{"compound": "PbCrO(BO3)", "space_group": "Pnma", "method": "r2SCAN+U", "K0 [GPa]": 87}
{"compound": "hexagonal Co1 Nb3 S6", "space_group": "#182", "method": "DFT (r2SCAN)", "K0 [GPa]": 86}
{"compound": "orthorhombic Ce1 Na6 O5", "space_group": "#63", "method": "hybrid DFT (HSE06)", "calculated lowest direct bandgap [eV]": 3.88, "calculated band gap with SOC [eV]": 3.80}
{"compound": "orthorhombic In1 La3 O6", "space_group": "#36", "method": "hybrid DFT (HSE06)", "calculated band-gap energy [eV]": 4.35}
{"compound": "tetragonal La1 Ni2 P2", "space_group": "#139", "lab value": "volume = 15.47 Å³/atom (diffraction)", "method": "DFT (r2SCAN)", "volume per atom [Å³/atom]": 16.0}
{"compound": "hexagonal Ga3 Hf3 Nb2", "space_group": "#193", "lab value": "volume = 18.30 Å³/atom (diffraction)", "method": "DFT (r2SCAN)", "volume per atom [Å³/atom]": 18.4}
{"compound": "orthorhombic C1 Mo2", "space_group": "#60", "method": "r2SCAN+DMFT at 600 K with a fixed double counting", "DMFT magnetic-ion character of the band-edge states (lesser of the two edge values, 0 if there is no gap or a broad band defines it) [%]": 0.00}
{"compound": "tetragonal Bi1 In3 Te2", "space_group": "#139", "method": "r2SCAN+rVV10", "magnetization M [Bohr magnetons per atom]": 0.00}
{"compound": "Gd2CdSe4", "space_group": "Fd-3m", "system": "(100) surface", "method": "r2SCAN+rVV10", "remark": "may be polar", "surface energy σ [J m-2]": 0.73}
{"compound": "GaAsO4·H2O", "space_group": "P-1", "method": "the RPA on the volume (on r2SCAN's orbitals)", "RPA equilibrium volume [Å³/atom]": 9.49}
{"compound": "orthorhombic In4 Te3", "space_group": "#58", "lab value": "band gap = 0.48 eV", "method": "hybrid DFT (HSE06)", "calculated lowest direct bandgap [eV]": 0.48}
{"compound": "EuHfF7", "space_group": "P21/m", "method": "r2SCAN+rVV10", "volume per atom [Å³/atom]": 16.0}